Calculated properties

Formula & Symmetry & System & measured & Theory & Remark & Result \\
\hline
SnPb3S2Se2 & - & sheet & - & DFT (LDA) & doubtful & E_mix (reference: Sn2SSe and Pb2SSe sheets of the same type) 6.126 meV atom⁻¹ \\
Ga10P8SbAs & Pm & - & - & DFT-PBE & - & average distance between As and its 4 nearest neighbours 2.451 Å; average distance between Sb and its 4 nearest neighbours 2.574 Å \\
Th2AsPTe2 & P-4m2 & - & - & DFT-r2SCAN & - & bulk modulus K 78 GPa \\
Ga2SeS & P63mc & substitutional Cl impurity at the S site (ClS), 25% Cl-doped, under -1.5% (0001) epitaxial strain & - & r²SCAN+D3(BJ) & - & calculated energy gap between occupied and unoccupied states 0.000 eV \\
WMoSe4 & P-6m2 & - & Mo0.5W0.5Se2 (monolayer, P63/mmc): optical gap = 1.57 eV (monolayer, 300 K, photoluminescence) & PBE+rVV10L & - & calculated widest DOS gap near the Fermi level E_F 0.758 eV; calculated energy gap between occupied and unoccupied states 0.758 eV \\
(010) SnGeO4 surface & Cmmm & 13.3 Å thick film & - & DFT-PBE & - & specific surface energy 0.93 J/m^2 \\
yttrium iodide (YI3) & R-3 & - & formation enthalpy = -598 kJ/mol (298 K) & DFT (LDA) & - & formation energy -1.81 eV atom⁻¹ \\
Lu2PtNiSb2 & R3m & - & - & DFT-PBEsol & - & unit-cell parameter a 4.469 Å; c lattice constant 21.86 Å; ρ_calc 11.16 g/cm³; average nearest-neighbor distance 2.694 Å; average distance between Ni and its 8 nearest neighbours 2.704 Å \\
Hf6ZrC7 & R-3m & substitutional Sc impurity at the Hf site (ScHf) (site 2 of 3), 16.7% Sc doping & - & DFT-PBEsol & - & density of states within about 0.4 eV of the Fermi energy 0.226 states/eV per atom \\
Tl2Ga2SeTe3 & Pma2 & - & - & DFT-PBE & doubtful: it includes the strain energy of another functional's geometry & formation energy -0.39 eV atom⁻¹ \\
NaLi5 & P-3m1 & - & - & DFT-PBEsol & - & density of states within about 0.4 eV of the Fermi energy 0.480 states/eV per atom; Drude ħω_p (rms average over x, y and z) 6.022 eV; ω_p (basal plane) 6.246 eV; ω_p ∥ c 5.547 eV; orientationally averaged ρλ figure of merit 11.30 10⁻¹⁶ Ω m²; resistivity–mean free path product in the basal plane 10.61 10⁻¹⁶ Ω m² \\
ZrTiN2 & P-6m2 & - & - & DFT-r2SCAN & - & density of states within about 0.4 eV of the Fermi energy 0.299 states/eV per atom \\
(001) B19 MoPt surface & - & 14.7 Å thick film & - & DFT-PBEsol & - & density of states within about 0.2 eV of the Fermi energy 0.858 states/eV per atom \\
Cs2NaAlH6 & Fm-3m & - & - & PET-OMat-S (machine-learned potential) & - & formation energy -0.25 eV atom⁻¹ \\
fcc copper & - & - & a = 3.615 Å (fcc, precise measurement) & DFT-PBEsol & - & unit-cell parameter a 3.577 Å \\
Nb3Ga2 & P4/mbm & Si substituting for Ga, 25% Si & - & DFT-PBE & - & density of states within about 0.4 eV of the Fermi energy 0.396 states/eV per atom \\